{"compound": "Ga2PBi", "space_group": "P3m1", "method": "LDA", "theoretical band gap Eg [eV]": 0.00}
{"compound": "ordered Cd0.75Hg0.25Se0.25Te0.75", "space_group": "R3m", "method": "PBEsol", "Hill-averaged shear modulus GH [GPa]": 14.10, "Hill Young's modulus EH [GPa]": 38.16, "elastic stiffness coefficient c11 [GPa]": 66.52, "elastic stiffness coefficient c12 [GPa]": 33.96, "elastic stiffness coefficient c13 [GPa]": 29.64, "elastic stiffness coefficient c33 [GPa]": 69.79}
{"compound": "MoIr2Zn", "space_group": "P4/mmm", "method": "PBEsol", "Debye temperature ΘD from the average sound velocity [K]": 401.0}
{"compound": "ordered Mg0.2Zn0.8S0.6Se0.4", "space_group": "R3m", "system": "in the CdZn4S3Se2 lattice", "method": "HSE06", "theoretical minimum direct energy gap [eV]": 2.617}
{"compound": "SnSi6C", "space_group": "Pm", "system": "ε_biax = -1.5% in the (100) plane", "method": "PET-OMat-S (machine-learned potential)", "wavenumber of the lowest-lying optical phonon at the Brillouin zone centre (negative if imaginary) [cm⁻¹]": 62.84}
{"compound": "TaNb2Au6", "space_group": "R-3m", "method": "optB88-vdW", "V/N [Å³/atom]": 17.6}
{"compound": "Sc2AuGa3", "space_group": "P3m1", "method": "r2SCAN", "lattice constant a [Å]": 4.324, "lattice parameter c [Å]": 6.775, "mass per unit volume [g cm⁻³]": 7.508, "avg. NN distance rNN [Å]": 2.661}
{"compound": "LaYV2O8", "space_group": "I-4m2", "system": "external pressure of 12 GPa", "method": "TM", "theoretical minimum direct energy gap [eV]": 3.131}
{"compound": "Ir5Ni", "space_group": "P4/mmm", "system": "(110) biaxial strain, ε∥ = +2%, ε⊥ = 0", "method": "SevenNet-0 (machine-learned potential)", "strain energy [meV/atom]": 22.99, "average in-plane normal stress (+ tensile, − compressive) [GPa]": 12.46}
{"compound": "GaGeAs", "space_group": "R-3m", "system": "in the GaGeSb lattice", "method": "HSE06", "average DOS within approximately ±0.2 eV of the Fermi level [states/eV per atom]": 0.020}
{"compound": "ordered ZnS0.5Se0.25Te0.25", "space_group": "C2/m", "method": "PET-OMat-S (machine-learned potential)", "formation energy [eV/atom]": -0.37}
{"compound": "alpha-ZnP2", "space_group": "P43212", "system": "+2% biaxial strain in the (001) plane", "lab value": "unstrained ZnP2 (P43212): band gap 2.1 eV (single crystal, indirect gap)", "method": "r2SCAN+D3(BJ)", "theoretical band gap Eg [eV]": 1.54}
{"compound": "CrCu3", "space_group": "Fm-3m", "method": "HSE06", "remark": "not the ground state", "average DOS within approximately ±0.2 eV of the Fermi level [states/eV per atom]": 0.314, "spin polarisation of the electronic states near the Fermi level [%]": -2.47, "elastic stiffness coefficient c11 [GPa]": 89.17, "elastic stiffness coefficient c12 [GPa]": 110.6, "elastic stiffness coefficient c44 [GPa]": 71.80, "maximum local spin moment [μB]": 3.834}
{"compound": "NbTa2Ru3", "space_group": "Cmmm", "method": "r2SCAN", "average distance from Ru to its 8 nearest neighbors [Å]": 2.771}
{"compound": "MgZr3Pt2AgAl2", "space_group": "Amm2", "method": "r2SCAN", "average DOS within approximately ±0.2 eV of the Fermi level [states/eV per atom]": 0.351}
{"compound": "SbScSeSTe", "space_group": "Cm", "method": "r2SCAN+D3(BJ)", "V/N [Å³/atom]": 26.9}